Computed values

PtNi [C2/m] by DFT-PBE -> density of states within about 0.4 eV of the Fermi energy 1.458 states/eV per atom, spin polarisation near the Fermi level -41.69 %, maximum local spin moment 0.713 μB, free-carrier plasma energy averaged over all directions 6.891 eV, direction-averaged ρλ 4.997 10⁻¹⁶ Ω m²; vs experiment: Ni0.5Pt0.5 (alloy, Fm-3m): ordered moment = 0.28 μB (for Ni, magnetic diffuse neutron scattering)